According to DFT (PBEsol), tetragonal In₃LiSb₂Te₂ in P4̄m2 has a density of 5.274 g/cc, an average nearest-neighbor distance of 2.775 angstrom, a cell length a of 4.570 angstrom, a length of lattice vector c of 12.82 angstrom and a Li-site bond length averaged over the 4 nearest neighbours of 2.718 angstrom. At the r2SCAN meta-GGA level, monoclinic Zn₄CuAg in C2/m shows a density of 8.574 g/cc, an average nearest-neighbor distance of 2.603 angstrom, a cell length a of 9.031 angstrom, a lattice constant b of 3.355 angstrom, a length of lattice vector c of 5.840 angstrom and a lattice parameter β (conventional cell) of 108.6 °. According to r2SCAN meta-GGA, ScHf3C2O2 in P3m1 has a density of 10.79 g/cc, an average nearest-neighbor distance of 2.259 angstrom, a cell length a of 3.203 angstrom, a length of lattice vector c of 11.03 angstrom and an O-site bond length averaged over the 6 nearest neighbours of 2.394 angstrom. At the DFT (PBEsol) level, tetragonal Cu₂NiFe in I4̄m2 shows a density of 9.037 g/cc, an average nearest-neighbor distance of 2.500 angstrom, a cell length a of 3.552 angstrom, a length of lattice vector c of 7.040 angstrom and a Ni-site bond length averaged over the 12 nearest neighbours of 2.504 angstrom. At the r2SCAN meta-GGA level, Sc4AgGa2In in R-3m shows a density of 5.607 g/cc, an average nearest-neighbor distance of 2.902 angstrom, a cell length a of 4.832 angstrom, a length of lattice vector c of 23.81 angstrom and a Ga-site bond length averaged over the 14 nearest neighbours of 3.162 angstrom. According to r2SCAN+D3(BJ), rhombohedral Ag₂KPCl₆ in R3 has a density of 2.717 g/cc, an average nearest-neighbor distance of 2.368 angstrom, a cell length a of 7.271 angstrom and a K-site bond length averaged over the 3 nearest neighbours of 2.989 angstrom. According to r2SCAN+rVV10, W2TiMoSe8 in Pmm2 (remark: doubtful: two programs disagree under rev-vdW-DF2) has a density of 7.530 g/cc. According to HSE06+D3, triclinic C₆H₄F₄Cl₂N₂ in P1̄ has a density of 1.746 g/cc, an average nearest-neighbor distance of 1.271 angstrom, a cell length a of 5.861 angstrom, a lattice constant b of 5.792 angstrom, a length of lattice vector c of 7.735 angstrom and a mean first-shell distance ⟨R⟩ for the Cl site of 1.737 angstrom. At the r2SCAN meta-GGA level, tetragonal Pt₃Zr₅ in P4̄m2 shows a density of 11.32 g/cc, an average nearest-neighbor distance of 2.732 angstrom, a cell length a of 5.337 angstrom, a length of lattice vector c of 5.362 angstrom and a mean first-shell distance ⟨R⟩ for the Zr site of 2.742 angstrom. According to HSE06 hybrid DFT, Na4KI5 in R-3m has a density of 3.507 g/cc, an average nearest-neighbor distance of 3.286 angstrom, a cell length a of 4.668 angstrom, a length of lattice vector c of 57.62 angstrom and a K-site bond length averaged over the 6 nearest neighbours of 3.500 angstrom. According to r2SCAN meta-GGA, rhombohedral CdMgNa₂F₆ in R3 has a density of 3.789 g/cc, an average nearest-neighbor distance of 2.060 angstrom, a cell length a of 5.510 angstrom, a length of lattice vector c of 29.68 angstrom and a Cd-site bond length averaged over the 6 nearest neighbours of 2.240 angstrom. At the r2SCAN+D3(BJ) level, SnTaS2Te2 in P3m1 shows a density of 6.752 g/cc, an average nearest-neighbor distance of 2.649 angstrom, a cell length a of 3.703 angstrom, a length of lattice vector c of 12.82 angstrom and a Sn-site bond length averaged over the 3 nearest neighbours of 2.593 angstrom. At the r2SCAN meta-GGA level, triclinic Tl₂ScYSe₄ in P1̄ (P1̄ atomic arrangement) shows a density of 6.440 g/cc, an average nearest-neighbor distance of 2.896 angstrom, a cell length a of 8.146 angstrom, a lattice constant b of 9.044 angstrom and a length of lattice vector c of 10.75 angstrom. According to DFT (PBEsol), orthorhombic ZnCdO₂ in Pmmn has a density of 7.633 g/cc, an average nearest-neighbor distance of 2.156 angstrom, a cell length a of 3.125 angstrom, a lattice constant b of 4.564 angstrom, a length of lattice vector c of 6.400 angstrom and a Cd-site bond length averaged over the 6 nearest neighbours of 2.330 angstrom. At the r2SCAN meta-GGA level, hexagonal CdKGeO₃F in P6̄m2 shows a density of 4.017 g/cc, an average nearest-neighbor distance of 1.956 angstrom, a cell length a of 5.701 angstrom, a length of lattice vector c of 4.275 angstrom and a Cd-site bond length averaged over the 2 nearest neighbours of 2.138 angstrom. At the r2SCAN meta-GGA level, tetragonal Cr₂N in I4₁/amd shows a density of 7.005 g/cc, an average nearest-neighbor distance of 1.924 angstrom, a cell length a of 3.903 angstrom, a length of lattice vector c of 7.343 angstrom and a Cr-site bond length averaged over the 3 nearest neighbours of 1.944 angstrom. When Cr2N (P-31m) is measured, the density is 6.51 g/cm³ (X-ray density). At the r2SCAN meta-GGA level, A15 Cr3Rh in Pm-3n (+0.5% biaxial strain in the (001) plane) shows a density of 8.816 g/cc, an average nearest-neighbor distance of 2.361 angstrom, a shortest Rh–X distance (X in the first shell) of 2.566 angstrom, a largest Rh–ligand distance in the first coordination shell of 2.578 angstrom and a strain along the (001) plane normal of -0.357 %. At the r2SCAN meta-GGA level, tetragonal SnPb₂SiSb₄ in I4̄ shows a density of 7.675 g/cc, an average nearest-neighbor distance of 2.927 angstrom, a cell length a of 8.357 angstrom, a length of lattice vector c of 6.496 angstrom and a Sb-site bond length averaged over the 2 nearest neighbours of 2.921 angstrom. At the DFT (PBEsol) level, cubic Laves phase Al₂Er shows a density of 6.212 g/cc, an average nearest-neighbor distance of 2.913 angstrom, a cell length a of 7.792 angstrom and an Er-site bond length averaged over the 16 nearest neighbours of 3.266 angstrom. When it is measured, the density is 6.203 g/cm³ (X-ray density) and a = 7.795 Å (powder). According to DFT (PBEsol), monoclinic YSbSe₃ in Cc has a density of 5.869 g/cc, an average nearest-neighbor distance of 2.693 angstrom, a cell length a of 10.47 angstrom, a lattice constant b of 7.150 angstrom, a length of lattice vector c of 7.218 angstrom and a lattice parameter β (conventional cell) of 110.4 °. According to r2SCAN meta-GGA, rhombohedral SnMo₂Ge in R3m has a density of 9.296 g/cc, an average nearest-neighbor distance of 2.677 angstrom, a cell length a of 3.096 angstrom, a length of lattice vector c of 24.74 angstrom and a Ge-site bond length averaged over the 6 nearest neighbours of 2.625 angstrom. At the r2SCAN+D3(BJ) level, monoclinic Ti₅S₄Se₆ in C2/m (ordered, space group C2/m, 23% unlike pairs) shows a density of 4.490 g/cc, an average nearest-neighbor distance of 2.478 angstrom, a cell length a of 13.33 angstrom, a lattice constant b of 3.479 angstrom, a length of lattice vector c of 13.42 angstrom and a lattice parameter β (conventional cell) of 91.05 °. According to r2SCAN meta-GGA, monoclinic NbBiCa₂O₆ in C2/m has a density of 5.686 g/cc, an average nearest-neighbor distance of 2.095 angstrom, a cell length a of 9.901 angstrom, a lattice constant b of 5.850 angstrom, a length of lattice vector c of 5.779 angstrom and a lattice parameter β (conventional cell) of 123.5 °. At the DFT (PBEsol) level, tetragonal FeSbO₄ in I4₁md shows a density of 6.075 g/cc, an average nearest-neighbor distance of 1.983 angstrom, a cell length a of 6.534 angstrom, a length of lattice vector c of 6.186 angstrom and a Sb-site bond length averaged over the 6 nearest neighbours of 2.000 angstrom. Measurements on FeSbO4 (rutile, P42/mnm) find a density of 6 g/cm³ (powder).